Calculated properties

| Compound | Space group | Functional | Result | experimental value |
|---|---|---|---|---|
| Hf2AsSe2 | R-3m | r2SCAN+rVV10 | imaginary part of the dielectric constant due to interband transitions at 3 eV 7.8; imaginary part of the dielectric constant due to interband transitions at 5 eV 9.8 | - |
| LaMnInS3 | P21/m, No. 11 | DFT-HSE06 | calculated minimum direct energy gap 2.55 eV | - |
| Sc2CoNiGa4 | Amm2, No. 38 | DFT-r2SCAN | elastic stiffness C11 168 GPa; elastic stiffness C12 113 GPa; elastic stiffness C13 76.1 GPa; elastic stiffness C22 203 GPa; elastic stiffness C23 75.2 GPa; elastic stiffness C33 183 GPa | - |
| BaAu2SiSeS3 | P1, No. 1 | r2SCAN+rVV10 | me* 0.32 m0 | - |
| Sr2Y2Sn2S | I4/mmm, No. 139 | DFT-r2SCAN | electric field gradient Vzz at Sr -4.01 ×10²¹ V/m²; asymmetry parameter η of the Sr EFG tensor 0.00; magnitude of the Sr quadrupole coupling constant 29.6 MHz; frequency of the uppermost Sr NQR line 4.93 MHz; electric field gradient Vzz at Y -8.68 ×10²¹ V/m²; asymmetry parameter η of the Y EFG tensor 0.62 | - |
| NdMgSi2 | I41/amd, No. 141 | DFT-r2SCAN | formation energy per atom -0.58 eV/atom | - |
| RbAs2Se4 | P-1 | DFT-HSE06 | calculated energy band gap 1.82 eV | - |
| Ti4AuSnN2 | P-6m2 | DFT-r2SCAN | real part ε1 of the complex permittivity for 633 nm light 4.6; absorptive part ε2 of the complex permittivity for 633 nm light 23 | - |
| Nb6Mo5Ge | Immm | DFT-r2SCAN | mean atoms-in-molecules (AIM) basin volume for Nb 15.0 Å3; mean atoms-in-molecules (AIM) basin volume for Mo 18.2 Å3; mean atoms-in-molecules (AIM) basin volume for Ge 18.7 Å3 | - |
| CdPdPt2O6 | Cmmm, No. 65 | DFT-r2SCAN | DOS effective mass md* of the conduction band 5.5 m0; effective conduction band density of states (300 K) 3.2e+20 per cm³; energy separation to the next conduction band 0.29 eV; hole mass 1.3 m0; hole DOS effective mass 1.4 m0; effective density of states in the valence band at 300 K 4.2e+19 per cm³ | - |
| SrSn2Bi2 | P21/m, No. 11 | r2SCAN+rVV10 | Sn–Sn nearest-neighbor distance 2.99 angstrom; Sn–Bi nearest-neighbor distance 3.12 angstrom; Bi–Bi nearest-neighbor distance 3.16 angstrom; Sr–Bi nearest-neighbor distance 3.50 angstrom | - |
| TlAgTeF6 | P3, No. 143 | DFT-r2SCAN | formation energy per atom -1.93 eV/atom | - |
| Y3Mg2Ir2PdZn | Amm2, No. 38 | DFT-r2SCAN | Pd–Zn nearest-neighbor distance 2.65 angstrom; Mg–Pd nearest-neighbor distance 2.69 angstrom; Ir–Zn nearest-neighbor distance 2.78 angstrom; Y–Ir nearest-neighbor distance 2.93 angstrom | - |
| Gd2In | P63/mmc, No. 194 | DFT-r2SCAN | atomic volume 28.9 A^3/atom | volume 28.57 Å³/atom (diffraction) |
| Pd9Ga2Bi | P4/mmm | DFT-r2SCAN | imaginary part of the dielectric constant due to interband transitions at 3 eV 14; imaginary part of the dielectric constant due to interband transitions at 5 eV 5.4 | - |
| Ca2Pt3AgSi4 | P-4m2, No. 115 | DFT-r2SCAN | DOS(EF) 0.38 per eV per atom | - |
| FePd2Pt5 | I4/mmm | DFT-r2SCAN | bulk elastic modulus 232 GPa | - |
| Na2CaPbCl6 | R3, No. 146 | r2SCAN+rVV10 | atomic volume 26.8 A^3/atom | - |
| Au3O4 | P21/c, No. 14 | DFT-r2SCAN | number of 5d electrons per gold atom in filled states 8.9; barycentre of the filled part of the Au 5d band referenced to the Fermi energy -4.77 eV; number of 2p electrons per oxygen atom in filled states 4.9; barycentre of the filled part of the O 2p band referenced to the Fermi energy -5.10 eV | - |
| RbYGeSe3 | P21/m, No. 11 | DFT-HSE06 | calculated energy band gap 1.53 eV | - |
| Ca6In2ON | Fm-3m, No. 225 | DFT-r2SCAN | perceptual lightness L* 55; a* coordinate in CIELAB color space -2; CIELAB b* -3; chroma C* 4 | - |
| Ni9Ge2Si | P4/mmm, No. 123 | DFT-r2SCAN | real part ε1 of the complex permittivity for 633 nm light -16; absorptive part ε2 of the complex permittivity for 633 nm light 31 | - |
| VFe6Sn | P4/mmm | DFT-r2SCAN | ρ × λ (worst axis) 15.2 ×10⁻¹⁶ Ω m²; charge-current spin polarization Pj 57 % | - |
| YRh2B2 | I4/mmm, No. 139 | DFT-r2SCAN | 400–700 nm absorption cross section per volume of a sphere in water in the small-particle limit 18 μm²/μm³; 700–1350 nm absorption cross section per volume of a sphere in water in the small-particle limit 7.3 μm²/μm³ | - |